According to GGA-PBEsol, hcp Au (space group P63/mmc) (remark: doubtful) has a density of states N(E) averaged over approximately EF ± 0.4 eV of 0.325 states/eV per atom. Experiment gives PbS0.5Se0.5 (alloy, Fm-3m) a band gap of 0.33 eV (300 K). At the r²SCAN level, Pb2SSe (space group C2/m) shows a calculated largest gap near EF of 0.692 eV and a calculated energy gap between occupied and unoccupied states of 0.692 eV.